First-principles data

GeC (R$\bar{3}$m), under uniaxial strain of +3% in the [1$\bar{1}$00] direction; HSEsol; computed E$_g$^dir 2.071 eV
AlTi (P$\bar{3}$m1); PW91; cell volume per atom 17 Å3/atom
ordered Ga$_{0.75}$Al$_{0.25}$Sb (P$\bar{4}$3m); LDA; hole effective mass m$_h$* harmonically averaged over directions 0.067 m_0
zinc-blende GaSb (F-43m), -3% uniaxial strain along [001], other dimensions held; GGA-PBE; strain energy 6.226 meV atom⁻¹; tension-positive uniaxial stress -2.240 GPa
Ni$_2$Ga$_3$ (P$\bar{3}$m1); GGA-PBEsol; cell volume per atom 13 Å3/atom [experiment: volume 13.89 Å³/atom (diffraction)]
hexagonal La2O2S (P-3m1); HSE06@PBE; computed E$_g$^dir 4.781 eV
delta-CuTi; GGA-PBEsol; density 6.763 g/cm³; mean nearest-neighbour (NN) spacing 2.683 Å; lattice constant a 2.688 Å; unit-cell edge length c 3.787 Å; mean bond length between the Ti site and its 12 nearest neighbours 2.684 Å [experiment: a = 3.14, c = 2.856 Å (δ, L1_0); CuTi (amorphous): density 6.25 g/cm³]
CdCO3 (R-3c), on the lattice of ZnCO3; GGA-PBE; electron band mass 0.73 m_0